{"compound": "(102)-oriented ThP2 surface", "space_group": "Pnma", "method": "r²SCAN+rVV10", "E_vac − E_F [eV]": 4.5}
{"compound": "K4Na5Lu9O18", "space_group": "C2/m", "method": "r2SCAN", "density ρ [g/cc]": 6.95, "decomposition energy ΔE_d (compound minus competing phases) [meV atom⁻¹]": 19, "cohesive energy (E_coh) [eV atom⁻¹]": 5.74}
{"compound": "Sr8(CN2)Te7", "space_group": "R-3m", "system": "Sb_Te center", "method": "r²SCAN+rVV10, against HSE06's band edges", "acceptor level above the VBM [eV]": 1.02, "depth of the defect's deepest level from the nearer band edge [eV]": 1.02}
{"compound": "(111)-oriented fluorite-type LaH2 surface", "method": "PBE", "surface energy γ [J m⁻²]": 0.6}
{"compound": "Ra2ScGaO5", "space_group": "P63/mmc", "method": "r2SCAN", "net spin moment [μ_B/atom]": 0.0}
{"compound": "Al-doped 4H-SiC (10^16.5 cm⁻³) grown at 1200 °C with an anion share of 0.9", "method": "Our DFT code (r²SCAN)", "log₁₀ of the free-hole density n_h in cm⁻³": 16.35, "dopant supersaturation [eV]": -1.45}
{"compound": "TiN/2.9 nm HfO2/0.4 nm SiO2 gate stack with a capping plane containing 1 Al and 1 Y and a contact plane containing 1 Pt", "method": "PBEsol interface line-up with HSE06 oxide band edges", "WF_eff [eV]": 4.30}
{"compound": "CsSb4O6I", "space_group": "P6/mmm", "method": "vdW-DF3-opt2", "density ρ [g/cc]": 4.95}
{"compound": "Te–Ga in 4 µm of silicon, doped to 1e15 cm⁻³", "method": "PBE plus HSE06's difference at one k-point, with HSE06 band edges", "first level above the valence band edge [eV]": 1.00, "last defect level's depth below E_c [eV]": 0.154}
{"compound": "(221)-oriented L12 Ni3Ge surface", "system": "NSP calculation", "method": "PBE", "surface energy γ [J m⁻²]": 1.8}
{"compound": "Ti5AlSb2", "space_group": "I4/mcm", "method": "r2SCAN", "formation energy [eV atom⁻¹]": -0.6}
{"compound": "Ba2Ge2H", "space_group": "Pmmn", "system": "(001) surface", "method": "r²SCAN+rVV10", "surface energy γ [J m⁻²]": 0.3}
{"compound": "NaAlF4", "space_group": "Cmcm", "method": "r²SCAN+rVV10", "density ρ [g/cc]": 2.99, "decomposition energy ΔE_d (compound minus competing phases) [meV atom⁻¹]": 7, "cohesive energy (E_coh) [eV atom⁻¹]": 5.04}
{"compound": "Ag6TlPo4", "space_group": "I4/mmm", "method": "r2SCAN", "net spin moment [μ_B/atom]": 0.0}
{"compound": "Cs4PbCl6", "space_group": "R-3c", "method": "r²SCAN+rVV10 (on a learned potential's structures, which DFT didn't relax again where its forces were small, with any size correction from that potential's own relaxations)", "3D percolation barrier for vacancy-mediated Cl migration [eV]": 0.54}
{"compound": "DyMgCoNi3", "space_group": "R3m", "method": "r2SCAN", "remark": "4f levels left out", "calculated E_gap [eV]": 0.0}
{"compound": "Ba2Rh", "space_group": "R-3m", "method": "PBE", "formation energy [eV atom⁻¹]": -0.2}
{"compound": "ZrO(SO4)", "space_group": "C2/c", "method": "r2SCAN", "net spin moment [μ_B/atom]": 0.0}
{"compound": "Ru4B5", "space_group": "P63/mmc", "method": "r2SCAN", "density ρ [g/cc]": 8.76, "decomposition energy ΔE_d (compound minus competing phases) [meV atom⁻¹]": -4, "cohesive energy (E_coh) [eV atom⁻¹]": 6.60, "DOS at the Fermi level [per eV per atom]": 0.23}
{"compound": "(001)-oriented Rh2CdGe surface", "space_group": "P4/mmm", "method": "r2SCAN", "surface energy γ [J m⁻²]": 1.4}
{"compound": "Hf4N5", "space_group": "I4/m", "method": "r2SCAN", "area-averaged γ of the equilibrium crystal shape (ECS) [J m⁻²]": 1.43, "dominant facet family's share of the equilibrium crystal shape (ECS) area [%]": 61, "flatness of the equilibrium crystal habit": 1, "Wulff shape elongation": 1.01, "Wulff crystal sphericity": 0.83, "energy of formation of a 5 nm nanocrystal [eV atom⁻¹]": -1.693}
{"compound": "(103)-oriented CeCo2Si2 surface", "space_group": "I4/mmm", "method": "r2SCAN", "surface energy γ [J m⁻²]": 1.6}
{"compound": "La2SbI2", "space_group": "P-3m1", "method": "vdW-DF-cx", "net spin moment [μ_B/atom]": 0.0}
{"compound": "RbGa(HPO3)2", "space_group": "P-3m1", "method": "DD-r²SCANH with spin-orbit coupling", "energy by which the lowest direct gap exceeds the band gap with the DD-r2SCANH functional [eV]": 0.00}
{"compound": "GaAs with 50% InAs, doped with 10^20.1 cm⁻³ Hg, grown at 900 °C with anion share 0.75", "method": "VASP (PBEsol)", "remark": "in holes, at the solubility limit", "log10 of the maximum achievable doping in cm⁻³": 19.60}
{"compound": "NbGeSb", "space_group": "I4/mmm", "method": "PBE", "formation energy [eV atom⁻¹]": -0.2}
{"compound": "(111)-oriented β-MoB surface", "space_group": "Cmcm", "method": "r²SCAN+rVV10", "E_vac − E_F [eV]": 4.8}
{"compound": "Tl3ErBr6", "space_group": "C2", "method": "r²SCAN+rVV10", "formation energy [eV atom⁻¹]": -1.4}
{"compound": "LiBeAs", "space_group": "P4/nmm", "method": "r²SCAN+rVV10", "mean atomic volume [Å^3/atom]": 14, "measured": "volume 14.57 Å³/atom (diffraction)"}
{"compound": "PbZrF6", "space_group": "Cmme", "method": "r2SCAN", "density ρ [g/cc]": 6.07, "decomposition energy ΔE_d (compound minus competing phases) [meV atom⁻¹]": -10, "cohesive energy (E_coh) [eV atom⁻¹]": 5.25, "measured": "density 5.9 g/cm³"}
{"compound": "ScIrBi", "space_group": "F-43m", "method": "PBE", "density ρ [g/cc]": 10.85, "decomposition energy ΔE_d (compound minus competing phases) [meV atom⁻¹]": 91, "cohesive energy (E_coh) [eV atom⁻¹]": 5.25, "DOS at the Fermi level [per eV per atom]": 0.88}
{"compound": "FeB-type TiB", "method": "r2SCAN", "formation energy [eV atom⁻¹]": -0.9, "measured": "formation enthalpy -160.25 kJ/mol (298 K)"}